When Rb₂LiI₃Br₆ (space group C2/m) is calculated with CAM-B3LYP, the calculated band gap is 5.87 eV.
When Mg₂Hg₃SeSTe₃ (space group C222₁) (using the Mg₂Cd₃SeSTe₃ cell parameters) is calculated with GW (G₀W₀@r²SCAN), the calculated band gap is 1.03 eV.
We ran WC on NiIrCu₆ (space group P4/mmm) and found that its calculated band gap is 0.00 eV.
We ran PBEsol on Al8P5As3 (space group Amm2) and found that its calculated band gap is 1.28 eV.
When CsPdO₆Br (space group P312) (+2.25% biaxial strain parallel to (11-20), zero out-of-plane strain) is calculated with HSE06, the calculated band gap is 3.10 eV.
When ScTaS₄ (space group P2/m) (+1.6% (100) biaxial strain) is calculated with HISS+SOC, the calculated band gap is 1.25 eV.
When NaCrSe2 (space group R-3m) is calculated with HSE06, the calculated band gap is 1.54 eV.
When MnP-type MoAs (space group Pnma) is calculated with HSE06, the calculated band gap is 0.00 eV.
We ran vdW-DF2 on ZrRuCoGa (space group F-43m) and found that its calculated band gap is 0.00 eV.
When rhombohedral BaBiO₃ (uniaxially strained by -2% along [0001]) is calculated with r²SCAN+D4, the calculated band gap is 0.59 eV.
When Cd₂HgSe₃ (space group P3m1) is calculated with PBEsol, the calculated band gap is 0.00 eV.
We ran PBEsol on FePt₄PdP (space group P4/mmm) and found that its calculated band gap is 0.00 eV.
When C8H20Cl4Se2Sn (space group P21/c) is calculated with DD-RSH-CAM, the calculated band gap is 5.46 eV.
We ran MS1 on LaIrSbO₆ (space group P-31m) and found that its calculated band gap is 0.00 eV.
When Zn2SnSSe2 (space group Imm2) is calculated with r²SCAN-L, the calculated band gap is 0.00 eV.
When BaCu₂Al (space group R-3m) is calculated with HSE06, the calculated band gap is 0.00 eV.
When CaAl₂ZrO₆ (space group R3) is calculated with B1WC, the calculated band gap is 6.01 eV.
We ran HSE06+D3(BJ) on TaW₂S₄Se₂ (space group P3m1) (+1.5% (0001) biaxial strain) and found that its calculated band gap is 0.00 eV.
We ran HSE06 on ZnTl₃AsSe₄ (space group P1) and found that its calculated band gap is 0.76 eV.
We ran HSE06 on InGaZnO₄ (space group R3m) (+3% (11-20) biaxial strain) and found that its calculated band gap is 2.64 eV. When unstrained InGaZnO4 (R-3m) is measured, the band gap is 3.27 eV (powder, optical gap).
When SrScS₂ (space group R-3m) is calculated with SCAN, the calculated band gap is 0.00 eV.
When V₂Cu (space group Fmmm) (+2.4% (001) biaxial strain) is calculated with HSE06, the calculated band gap is 0.00 eV.
We ran QSGW on SbSeBr (space group P6₃mc) and found that its calculated band gap is 1.87 eV. When SbSeBr (Pnma) is measured, the band gap is 1.92 eV (single crystal, photoconductivity spectrum).
We ran SCAN+rVV10 on C17H22B10 (space group P-1) (at 4 GPa) and found that its calculated band gap is 1.80 eV.
We ran HSE06 on NbV₅ (space group Cmmm) (-1% (001) biaxial strain) and found that its calculated band gap is 0.00 eV.
When Mn₄Rh₄Ir₃RuSi₄ (space group P-43m) is calculated with HISS, the calculated band gap is 0.00 eV.
When C₉H₄BrN₃S₂ (space group P2₁/c) is calculated with optB86b-vdW, the calculated band gap is 1.55 eV.
When Li₇Cu (space group Fmmm) is calculated with LDA, the calculated band gap is 0.00 eV.
When AgCuMgSiS4 (space group I-4) is calculated with r²SCAN50, the calculated band gap is 5.50 eV.
We ran HSE06 on RhNi₇ (space group Fm-3m) (-0.8% (001) biaxial strain) and found that its calculated band gap is 0.00 eV.
We ran HSE06 on Co₂PdNi₆ (space group C2/m) (remark: doubtful: the cell isn't fully relaxed) and found that its calculated band gap is 0.00 eV.
We ran HSE06 on CaCePd₂As₂ (space group Pnnm) and found that its calculated band gap is 0.51 eV.